Computed values

We ran MACE-MPA-0 (machine-learned potential) on VBiCs4Cl12 [R-3m] and found that its volume is 36 Å³ per atom.
When rock-salt KCl is calculated with DFT (PBE), the static dielectric constant is 6. In the lab, it shows a static permittivity of 4.68 (NaCl structure).
When ordered Al0.75Ga0.25Sb0.5As0.5 [Fmm2] is calculated with DFT (PBEsol), the bulk modulus is 58 GPa.
We ran DFT-LDA on Ag2IBr [P4/mmm] and found that its calculated band gap is 0.3 eV.
When CuZn2As2O8 [P-1] is calculated with DFT (PBEsol), the volume is 12 Å³ per atom. Measurements on CuZn2As2O8 (P-1) find a volume of 12.06 Å³/atom (diffraction).
When MoAg [Cmmm] is calculated with DFT (PBE), the formation energy is 0.5 eV per atom.
We ran PET-OMat-S (machine-learned potential) on Ga3InSc2N6 [P31m] and found that its volume is 13 Å³ per atom.
We ran Stillinger-Weber (force field) on a sheet of ordered W0.5Mo0.5Se2 (+1.2% equibiaxial in-plane strain) and found that its energy relative to the unstrained cell is 3.946 meV/atom and its mean in-plane stress, positive in tension is 1.649 N/m.
When AlIn2YN4 [Pm] is calculated with DFT (PBEsol), the volume is 15 Å³ per atom.
We ran PBE+D3(BJ) on wurtzite InN [P63mc] and found that its shear modulus (Hill average) is 51.66 GPa, its Young's modulus (Hill average) is 136.5 GPa, its elastic constant C11 is 202.7 GPa, its elastic constant C12 is 99.50 GPa, its elastic constant C13 is 81.90 GPa and its elastic constant C33 is 211.7 GPa. As measured, it has a C12 of 104 GPa (wurtzite, 300 K). As measured, InN (P63mc) has a C11 of 225 GPa (film, grazing-incidence inelastic x-ray scattering), a C13 of 108 GPa (film, grazing-incidence inelastic x-ray scattering) and a C33 of 265 GPa (film, grazing-incidence inelastic x-ray scattering).
When CrKS2 [R-3m] (at the lattice parameters of KTiS2) is calculated with LDA (VWN), the magnetic moment is 0.8 μB per atom.
When ordered Mg0.5Hg0.5Se0.75Te0.25 [Cm] is calculated with GLLB-SC, the electron effective mass is 0.13 electron masses.
We ran PW91 on Al3In2Y3N8 [Cm] ((001)-plane biaxial strain: -2.4%, cell clamped out of plane) (remark: doubtful) and found that its hole mass (harmonic mean over directions) is 0.660 m_e.
When TiCdCu2S4 [I-42m] (-0.75% (110) biaxial strain) is calculated with PET-MAD-S 1.6 (machine-learned potential), the volume is 20 Å³ per atom.
When PbCa2H6 [P-3m1] is calculated with SevenNet-0 (machine-learned potential), the elastic constant C44 is 23.65 GPa.
We ran DFT (PBEsol) on Al6NP5 [C222] and found that its calculated smallest direct gap is 1.080 eV.
We ran GFN1-xTB (tight binding) on ordered Ge0.25Si0.75 [Pmn21] (+3% (010) biaxial strain) and found that its volume is 24 Å³ per atom.
We ran PBE0@PBE on ZrSnCa2O6 [Fm-3m] (at 10 GPa) and found that its calculated smallest direct gap is 6.618 eV.
When ordered In0.25Ga0.75As0.5Sb0.5 [P3m1] (+0.8% (0001) biaxial strain) is calculated with HSEsol, the calculated band gap is 0.0 eV.
We ran DFT (r2SCAN) on ordered MgPbSe1.5Te0.5 [P3m1] and found that its formation energy is -0.9 eV per atom.
We ran DFT (PBEsol) on Zr2HfN3 [P-3m1] and found that its resistivity times mean free path, ρλ (in the basal plane) is 6.976 10⁻¹⁶ Ω m², its resistivity times mean free path, ρλ (along c) is 7.958 10⁻¹⁶ Ω m², its Poisson's ratio (Hill average) is 0.249, its longitudinal speed of sound in a polycrystal is 7.202 km/s, its transverse speed of sound in a polycrystal is 4.162 km/s and its elastic Debye temperature is 606.8 K.
We ran DFT (PBE) on ordered BaSnSe1.5Te1.5 [P-6m2] (at 2 GPa) and found that its volume is 32 Å³ per atom.
We ran PET-OMAD-S (machine-learned potential) on L12 Cu3Au and found that its shear modulus (Hill average) is 48.43 GPa, its Young's modulus (Hill average) is 131.3 GPa, its elastic constant C11 is 191.4 GPa, its elastic constant C12 is 130.9 GPa and its elastic constant C44 is 66.40 GPa. Experiment gives it a C11 of 187 GPa (L1_2, single crystal, 298 K), a C12 of 138.3 GPa (fcc, single crystal, ordered) and a C44 of 66.3 GPa (single crystal). Experiment gives Cu3Au (fcc, Fm-3m) a Young's modulus of 114.74 GPa (polycrystal).
When Ag5PS4Cl2 [Amm2] (-0.8% (010) biaxial strain) is calculated with DFT (PBE) (remark: without LO-TO splitting), the highest zone-center phonon is 486 cm⁻¹.